{"compound": "AsAu2Ca2P", "space_group": "P3m1", "system": "external pressure of 4 GPa", "method": "MACE-MPA-0 (machine-learned potential)", "remark": "doubtful", "average volume per atom [Å³ per atom]": 20.7}
{"compound": "LaCuOS", "space_group": "P4/nmm", "method": "PBE0", "calculated energy band gap [eV]": 3.66, "experimental value": "band gap 3.14 eV (tetragonal layered LaCuOS-type, powder, optical absorption edge)"}